DFT results

Q: What does r2SCAN meta-GGA give for TlNd₃Te₂ in Pnma?
A: The bulk modulus is 57 GPa.

Q: What does HSE06+D3 give for TlAsSe3 in P21?
A: The calculated least direct gap is 1.65 eV, the calculated band gap with spin-orbit coupling is 1.54 eV, the density is 6.12 g/cm³ and the energy above competing phases is 16 meV/atom.

Q: What does r²SCAN+rVV10 give for the (3 1 2) face of ordered AgIn₀.₅Al₀.₅Se₂ in I4̄ (remark: perhaps lowered by a distortion)?
A: The surface energy is 0.60 J/m².

Q: What does r2SCAN meta-GGA give for BiScO4 in P2/c?
A: The density is 6.97 g/cm³, the energy above competing phases is 25 meV/atom and the cohesive energy is 5.06 eV/atom.

Q: What does RPBE give for the (0 0 1) face of Ni₃RhSi₄ in P2₁/m (no spin)?
A: The surface energy is 1.56 J/m².

Task: estimate the a hydrogen-like model (on r²SCAN's band mass) result for the Na interstitial (Naᵢ) in 3C-carborundum in F4̄3m (remark: a hydrogen-like estimate).
Answer: defect's donor level, below the conduction-band bottom 0.04 eV and defect's deepest level, from the nearer band edge 0.04 eV

Task: estimate the G0W0 from r²SCAN result for ordered GeSe₀.₅S₀.₅ in Pmc2₁.
Answer: calculated band gap by G0W0 1.73 eV
Experimentally, GeSe0.5S0.5 (alloy, Pnma) has a band gap of 1.38 eV (polarised absorption and photoreflectance).

Task: estimate the r2SCAN meta-GGA result for the (2 1 0) face of Mo₂RuB₂ in Pnnm.
Answer: surface energy 3.17 J/m²

Task: estimate the the study of doping limits (r²SCAN+rVV10, against HSE06's band edges) result for BaSiP₂ in C2/c.
Answer: n-type doping limit below the conduction-band bottom -0.45 eV

Q: What does r²SCAN+rVV10 give for palladium diacetate in P2₁/m?
A: The calculated least direct gap is 0.89 eV.

Task: estimate the r²SCAN+rVV10 result for Sc₆Os₇Al₁₆ in Fm3̄m.
Answer: formation energy -0.64 eV per atom

Task: estimate the r2SCAN meta-GGA result for Ta₃Re in Fm3̄m.
Answer: density 17.90 g/cm³, energy above competing phases 59 meV/atom, cohesive energy 8.10 eV/atom and states at Fermi level 0.74 per eV per atom

Q: What does r2SCAN meta-GGA give for La₂Ir₂Ga in C2/c?
A: The formation energy is -0.85 eV per atom.

Task: estimate the r2SCAN meta-GGA result for the (110) surface of CaMn4Al8 in I4/mmm.
Answer: surface energy 1.49 J/m²

Q: What does HSE06 hybrid DFT give for strontium dinitrate in Pa3̄?
A: The formation energy is -1.09 eV per atom.
As measured, it has a formation enthalpy of -988.72 kJ/mol, or -1.1386 eV/atom (298.15 K).

Task: estimate the r²SCAN+rVV10 result for a neutral Al vacancy (VAl) in ordered In₀.₇₅Al₀.₂₅Sb in P4̄3m (Al-rich).
Answer: formation energy 2.57 eV